## ZrAsBr, atomically thin sheet
PW91 results
remark: doubtful
ionisation energy: 5.26 eV

## monoclinic Li3Al2Bi2 (C2/m), (100) in-plane biaxial strain of -2.4%, no out-of-plane cell relaxation
PBEsol results
mean NN distance: 2.775 Å
shortest Bi–X distance (X in the first shell): 2.748 Å
longest Bi–X distance (X = first-shell neighbor): 2.918 Å

## AlGa2P2As (I-4m2)
PBE results
C13: 51.29 GPa
C33: 108.0 GPa
C44: 59.50 GPa

## hexagonal Ni2In
LDA results
ΔHf: -0.08 eV atom⁻¹

## tetragonal NaZnAs (P4/nmm), (001) in-plane biaxial strain of +2.25%, no out-of-plane cell relaxation
PBEsol results
mean NN distance: 2.751 Å
shortest As–X distance (X in the first shell): 2.592 Å
longest As–X distance (X = first-shell neighbor): 2.592 Å

## Ni4TiZrSi4 (Cmmm)
r2SCAN results
remark: doubtful: it includes the strain energy of another functional's geometry
ΔHf: -0.74 eV atom⁻¹

## Ni2Zn2PAs (P4mm)
SevenNet-l3i5 (machine-learned potential) results
lowest zone-centre optic mode frequency (negative when imaginary): -118.0 1/cm

## PbCuTe2 (P4/mmm)
LDA results
mean density of states in a window of roughly ±0.2 eV centred on EF: 0.628 states/eV per atom

## CuInW2O8 (P2), +1% uniaxial strain along [001]
PBEsol results
longest Cu–X distance (X = first-shell neighbor): 2.321 Å

## 4H-ZnS (P63mc), started as P63mc
r2SCAN results
remark: doubtful: it includes the strain energy of another functional's geometry
ΔE relative to R3m: -0.52 meV atom⁻¹

## CuAu-type copper indium selenide, +1% isotropic strain within the (001) plane
r2SCAN results
remark: without LO-TO splitting
highest phonon wavenumber at q = 0 (without LO–TO splitting): 204 1/cm
lab value: unstrained CuInSe2 (I-42d): highest zone-centre phonon = 212 cm⁻¹ (unpolarised far-infrared reflectivity)

## tetragonal Cu2ZnSnSe4 (copper zinc tin selenide) (I-42m), +2.4% isotropic strain within the (001) plane
r2SCAN results
a-axis lattice constant: 5.827 Å
lattice constant c: 11.08 Å
density ρ: 5.536 g/cm³
mean NN distance: 2.454 Å
shortest Zn–X distance (X in the first shell): 2.493 Å
longest Zn–X distance (X = first-shell neighbor): 2.493 Å
lab value: unstrained Cu2ZnSnSe4 (stannite, I-42m): a = 5.681, c = 11.34 Å (300 K), density = 5.67 g/cm³ (298 K)

## PbSiCSn (Pmm2), on the lattice of GeSiCSn
rev-vdW-DF2 results
remark: doubtful
Fermi velocity averaged over the Fermi surface: 9.077 10⁵ m/s

## tetragonal Pb4Al2TaNbO12 (I4/mmm)
HSE06@PBE results
calculated direct gap Eg,dir: 2.738 eV

## wurtzite indium(III) phosphide (P63mc)
r2SCAN results
average volume per atom: 25.8 Å³ per atom
lab value: InP (F-43m): volume = 25.03 Å³/atom (diffraction)

## tetragonal ordered Sn0.5Si0.5O2 (P-421m), (001) in-plane biaxial strain of +1.5%, no out-of-plane cell relaxation
PBE+D3 results
reciprocal of the direction-averaged inverse hole effective mass: 1.680 m_0

## hexagonal La5Ge3 (P63/mcm)
r²SCAN+D3(BJ) results
calculated electronic band gap: 0.00 eV
lab value: band gap = 0 eV (metallic, no gap)

## tetragonal CuCoAl2 (P4/mmm)
r2SCAN results
mean density of states in a window of roughly ±0.2 eV centred on EF: 0.278 states/eV per atom
Fermi velocity averaged over the Fermi surface: 7.570 10⁵ m/s
electron spin polarization in an energy window around EF: -0.72 %
maximum atom-resolved spin moment: 0.795 μ_B

## 21R-SiC (R3m), +1% biaxial strain in the (11-20) plane
PET-OMAD-S+D3(BJ) (machine-learned potential) results
average volume per atom: 10.3 Å³ per atom
lab value: unstrained SiC (P3m1): volume = 10.35 Å³/atom (diffraction)

## orthorhombic La2Ag3Au3Al4 (Amm2), at the lattice parameters of La2Ag3Cu3Al4
PBE results
mean NN distance: 2.725 Å
average Au-site bond length (first coordination sphere): 2.728 Å

## cubic Y4PN3 (Pm-3m)
LDA results
calculated electronic band gap: 0.00 eV

## ZrWMo4N6 (P3m1), -1.5% uniaxial strain along [1-100]
r2SCAN results
average volume per atom: 10.3 Å³ per atom

## defect chalcopyrite HgGa2Se4 (I-4), +1.5% uniaxial strain along [001], other dimensions held
HSE06@PBE results
calculated electronic band gap: 1.77 eV
lab value: unstrained HgGa2Se4 (I-4): band gap = 1.95 eV (300 K, unpolarized, optical absorption)

## monoclinic MoNb7N8 (P2/m)
LDA results
average volume per atom: 10.3 Å³ per atom